First-principles data

Crystal, Symmetry, Case, Functional, Remark, Result, experiment
Zr3Sn, Cmcm, on the lattice of Ti3Sn, DFT-PBEsol, -, lowest zone-center optical phonon frequency (negative if imaginary) 85.55 cm-1, -
ZnRb2F6, Fm-3m, -, DFT-PBEsol, -, enthalpy of formation -2.0 eV per atom, -
ordered Si0.5Ge0.125Sn0.375, P2, uniaxially strained by +2.4% along [001], hybrid DFT (HSE06), doubtful, calculated minimum direct band gap 0.205 eV, -
Mg2TeSe, P4/mmm, 1 + 1 superlattice, DFT (r2SCAN), -, hole effective mass (harmonic mean over directions) 0.379 m_0, -
VAg2PO6, C2/m, "(010) biaxial strain, ε = +2%", DFT (r2SCAN), -, atomic volume 13 Å3/atom, unstrained VAg2PO6 (C2/m): volume = 12.33 Å³/atom (diffraction)
GaZr2P, R-3m, -, PET-MAD-S 1.6 (machine-learned potential), without LO-TO splitting, top zone-centre optical mode 353 cm-1, -
AlNaPH, P63mc, P = 10 GPa, MACE-MPA-0 (machine-learned potential), -, atomic volume 15 Å3/atom, -
InYLa2N, P4/mmm, -, DFT (r2SCAN), -, K0 76 GPa, -
AlInMg, Imma, -, hybrid DFT (HSE06), without LO-TO splitting, top zone-centre optical mode 383 cm-1, -
B4 MgSe, -, "(11-20) biaxial strain, ε = +1.5%", DFT-PBEsol, -, strain energy per atom 2.367 meV/atom; mean biaxial stress (tension positive) 0.988 GPa, -
monoclinic wolframite-type WCuO4, -, "(010) biaxial strain, ε = +3%", DFT (r2SCAN), not the ground state, net magnetization 0.2 μB per atom, -
InNi3, Pm-3m, "under uniaxial strain of +2% in the [110] direction, other dimensions fixed", DFT-PBEsol, -, net magnetization 0.2 μB per atom, -
Cu2SiO3, Cmc21, "under biaxial strain of +1.6% in the (100) plane, other dimensions fixed", HSE06+D3(BJ), -, lowest zone-center optical phonon frequency (negative if imaginary) 59.85 cm-1, -
rock-salt YN, Fm-3m, -, HISS, -, calculated E_gap 1.6 eV, band gap = 1.5 eV
BaPbCdO2Br2, Cm, -, DFT (r2SCAN), -, total (electronic + ionic) dielectric constant 13, -
Al3InP2Sb2, Cm, "+0.75% shear, axes [010] and [001]", DSH, -, calculated minimum direct band gap 1.385 eV, -
AlGa2InAs4, P-4m2, -, DFT (r2SCAN), -, "density ρ 4.992 g/cm^3; mean nearest-neighbour (NN) spacing 2.484 Å; lattice constant a 4.084 Å; unit-cell edge length c 11.59 Å; ⟨dNN⟩ (As site, 4-fold coordination) 2.505 Å", -
Sc2IrNi3, R-3m, -, DFT (r2SCAN), without LO-TO splitting, top zone-centre optical mode 326 cm-1, -
RuCs2ClBr5, I4mm, -, DFT-PBEsol, -, "density ρ 4.634 g/cm^3; mean nearest-neighbour (NN) spacing 2.713 Å; lattice constant a 7.373 Å; unit-cell edge length c 10.57 Å; ⟨dNN⟩ (Ru site, 6-fold coordination) 2.452 Å", -
Y2AsN, P4/mmm, P = 5 GPa, vdW-DF3-opt2, -, lowest zone-center optical phonon frequency (negative if imaginary) -150.5 cm-1, -
PbCdSe2, R3m, -, MS-PBEl, -, CBM effective mass 0.27 m_0, -
TaAu, Pmmn, -, MACE-MPA-0 (machine-learned potential), doubtful: it relaxed to a cell whose proportions differ from the given one's by over 8%, lowest zone-center optical phonon frequency (negative if imaginary) 67.53 cm-1, -
Na4H4TeSSe2, Cm, -, DFT (r2SCAN), -, average distance from the Na site to the atoms in its nearest-neighbour shell 3.070 Å, -
black orthorhombic PbCsI3, -, uniaxially strained by -1.6% along [100], DFT-PBEsol, without LO-TO splitting, top zone-centre optical mode 116 cm-1, -
HfV2CN2, I4mm, -, hybrid DFT (HSE06), -, calculated E_gap 0.0 eV, -
NaBC, P-6m2, -, DFT-PBEsol, -, lowest zone-center optical phonon frequency (negative if imaginary) 223.5 cm-1, -
Zr5Si, R32, -, LDA+SOC, -, DOS within ~0.2 eV of EF 1.017 states/eV per atom, -
Mg2ZnCdTi2O8, Imm2, -, PBE0, -, K0 161 GPa, -
TiF2, R3m, -, rVV10, -, lowest zone-center optical phonon frequency (negative if imaginary) 293.1 cm-1, -
SnCs2Cl2I2, I4/mmm, -, DFT-PBEsol, -, enthalpy of formation -1.5 eV per atom, -
rock-salt AlN, -, "(001) biaxial strain, ε = +1%", LC-ωPBE, -, calculated minimum direct band gap 12.85 eV, "AlN (F-43m): smallest direct gap = 5.93 eV (film, spectroscopic ellipsometry)"
RhRuTi2, Fm-3m, -, SG4, -, DOS within ~0.2 eV of EF 0.912 states/eV per atom; Fermi velocity averaged over the Fermi surface 3.271 10⁵ m/s, -